{"compound": "zinc-blende CdTe", "space_group": "F-43m", "system": "(110) surface, 6.9 Å film", "experimental value": "ionisation energy = 5.8 eV ((110) face)", "method": "PBE0@PBE", "IP [eV]": 6.06}
{"compound": "Bi2Sb2SeTe5", "system": "Bi(Sb)⁰ center in a sheet, 20-atom cell", "method": "PBE0@PBE", "IP [eV]": 5.73}
{"compound": "MgSe2Zn", "space_group": "R3m", "system": "(11-20)-oriented surface, 8.1 Å film", "method": "r2SCAN", "IP [eV]": 6.22}
{"compound": "LuN2Y", "space_group": "P4/mmm", "system": "(1 1 0)-oriented surface, 7.1 Å film", "method": "LDA", "IP [eV]": 3.45}
{"compound": "tantalum pentoxide", "space_group": "Cmmm", "system": "(0 1 0)-oriented surface, 13.0 Å film", "method": "RPBE", "IP [eV]": 5.43}
{"compound": "Al5As3P2", "space_group": "I-4m2", "system": "(1 0 0)-oriented surface, 5.9 Å film", "method": "PBEsol", "IP [eV]": 5.42}
{"compound": "CdMgS2", "space_group": "P3m1", "system": "(11-20)-oriented surface, 8.2 Å film", "method": "PBEsol", "IP [eV]": 6.37}
{"compound": "GeO8SnTi2", "space_group": "Immm", "system": "(0 1 0)-oriented surface, 9.8 Å film", "method": "PBE0", "IP [eV]": 9.01}
{"compound": "GaAl2As2P", "space_group": "Cm", "system": "(010) surface, 8.0 Å film", "method": "PBE", "IP [eV]": 5.36}
{"compound": "SrZn2Sb2", "space_group": "P-3m1", "system": "(10-11) surface, 10.4 Å film", "method": "r²SCAN+D4", "IP [eV]": 4.35}
{"compound": "CdMg4Se5", "space_group": "R3m", "system": "(11-20)-oriented surface, 6.4 Å film", "method": "LAK", "IP [eV]": 6.24}
{"compound": "GaAlS3", "space_group": "C2/m", "system": "(001) surface, 13.5 Å film", "method": "PBEsol", "IP [eV]": 6.50}
{"compound": "Y2HfSiO7", "space_group": "Cm", "system": "(010) surface, 9.2 Å film", "method": "PBE", "IP [eV]": 5.68}
{"compound": "orthorhombic cesium lead bromide", "system": "(0 1 0)-oriented surface, 4.5 Å film", "experimental value": "CsPbBr3 (Pnma): ionisation energy = 5.8 eV (film)", "method": "HSE06", "IP [eV]": 6.99}
{"compound": "InGaSeTe", "space_group": "R3m", "system": "sheet, 1 layer", "method": "LDA", "remark": "doubtful", "IP [eV]": 5.56}
{"compound": "CaCdBr4", "system": "sheet", "method": "LDA", "IP [eV]": 7.62}
{"compound": "LiMgP", "space_group": "P-62m", "system": "(10-10)-oriented surface, 11.3 Å film", "method": "PBE", "IP [eV]": 3.77}
{"compound": "ferruccite (NaBF4)", "space_group": "Cmcm", "system": "(001) surface, 3.5 Å film", "method": "PBEsol", "IP [eV]": 9.08}
{"compound": "Pb3SSeTe", "space_group": "P3m1", "system": "(11-20)-oriented surface, 6.4 Å film", "method": "LDA", "IP [eV]": 4.71}
{"compound": "HfS4Sn", "space_group": "Imma", "system": "(1 1 0)-oriented surface, 5.1 Å film", "method": "PBE", "IP [eV]": 6.04}
{"compound": "GeSiSn2", "space_group": "R3m", "system": "(11-20)-oriented surface, 8.6 Å film, hydrogen-capped", "method": "PBE", "IP [eV]": 4.52}
{"compound": "As2GaIn2P", "space_group": "P3m1", "system": "(11-20)-oriented surface, 8.3 Å film", "method": "HSE06", "IP [eV]": 5.44}
{"compound": "Hf2MgO5", "space_group": "Cmcm", "system": "(0 1 0)-oriented surface, 10.3 Å film", "method": "LAK", "IP [eV]": 7.55}
{"compound": "antimony selenide", "space_group": "Pnma", "system": "ultrathin sheet, 2 layers", "experimental value": "Sb2Se3 (orthorhombic, Pbnm setting, Pnma): ionisation energy = 5.13 eV ((100) face, XPS valence band edge and secondary electron cut-off)", "method": "r²SCAN+rVV10", "IP [eV]": 5.15}
{"compound": "AgTeTl", "space_group": "Pnma", "system": "(0 1 0)-oriented surface, 9.7 Å film", "method": "HSE06@PBE", "IP [eV]": 4.94}
{"compound": "cesium calcium bromide", "space_group": "P6_3/mmc", "system": "(10-10)-oriented surface, 13.4 Å film", "method": "PBE0@PBE", "IP [eV]": 7.34}
{"compound": "ClCr2I5", "system": "ultrathin sheet", "method": "WC", "remark": "doubtful", "IP [eV]": 5.94}
{"compound": "HPbOBr", "space_group": "Pnma", "system": "(100) surface, 3.6 Å film", "method": "HSE06", "IP [eV]": 6.59}
{"compound": "MoO6W", "space_group": "Pmn2_1", "system": "ultrathin sheet, 1 layer", "method": "rev-vdW-DF2", "remark": "doubtful", "IP [eV]": 8.40}
{"compound": "SnSeS", "space_group": "Imma", "system": "(110) surface, 8.1 Å film", "method": "HSE06@PBE", "IP [eV]": 6.42}
{"compound": "In2PAs", "space_group": "I-42d", "system": "(110) surface, 6.4 Å film", "method": "optB88-vdW", "IP [eV]": 5.12}
{"compound": "gallium(II) sulfide", "space_group": "R3m", "system": "ultrathin sheet, 3 layers", "experimental value": "GaS (P63/mmc): ionisation energy = 6.5 eV", "method": "LDA", "IP [eV]": 5.94}